compound & space group & experimental value & theory & volume [Å³ per atom] \\
\hline
η-Ni$_{3}$Ti & P6$_{3}$/mmc, No. 194 & volume 11.67 Å³/atom (diffraction) & B3LYP & 11.8 \\
cyanospinel potassium mercuricyanide & - & volume 23.61 Å³/atom (diffraction) & vdW-DF2 & 25.0 \\
NaInTe$_{2}$O$_{6}$ & Pbca, No. 61 & volume 14.96 Å³/atom (298 K, diffraction) & AM05 & 15.1 \\
Cr$_{5}$B$_{3}$ & I4/mcm, No. 140 & volume 9.18 Å³/atom (diffraction) & r²SCAN & 9.0 \\
CdNa$_{2}$Ge$_{2}$Se$_{6}$ & Cc, No. 9 & volume 27.11 Å³/atom (296 K, diffraction) & optB88-vdW & 27.9 \\
B2 IrSc & Pm-3m, No. 221 & volume 16.48 Å³/atom (diffraction) & PET-OMat (a learned potential that was trained on PBE), at its own relaxed structure and not DFT's & 16.8 \\
hexagonal rhenium diboride & P6$_{3}$/mmc, No. 194 & volume 9.08 Å³/atom (diffraction) & PET-OMATPES (a learned potential that was trained on r²SCAN), at its own relaxed structure and not DFT's & 9.1 \\
monoclinic potassium lutetium double tungstate & - & volume 12.78 Å³/atom (293 K, diffraction) & r²SCANh & 12.8 \\
Ga$_{2}$Ru & Fddd, No. 70 & - & revPBE & 14.7 \\
tetragonal scheelite bismuth vanadium tetraoxide & I4$_{1}$/a, No. 88 & BiVO4 (Pbcn): volume 13.51 Å³/atom (diffraction) & r²SCAN+rVV10 & 12.6 \\
dicerium trioxide (Ce$_{2}$O$_{3}$) & P-3m1, No. 164 & Ce2O3 (P321): volume 15.80 Å³/atom (diffraction) & optB86b-vdW & 15.1 \\
rutile cobaltous fluoride & - & volume 11.69 Å³/atom (diffraction) & r²SCAN+U, at 300 K with vibrations & 11.8 \\
CdTmCsTe$_{3}$ & Cmcm, No. 63 & volume 36.54 Å³/atom (293 K, diffraction) & r²SCAN & 37.7 \\
Heusler SnTiCo$_{2}$ & Fm-3m, No. 225 & volume 13.91 Å³/atom (diffraction) & BEEF-vdW & 14.3 \\
CaTiSiO5 & C2/c & volume 11.45 Å³/atom (diffraction) & PBEsol, at 300 K with vibrations, on the crystal relaxed again in that & 11.6 \\
trigonal strontium digermanide & - & volume 25.11 Å³/atom (diffraction) & vdW-DF2 & 28.3 \\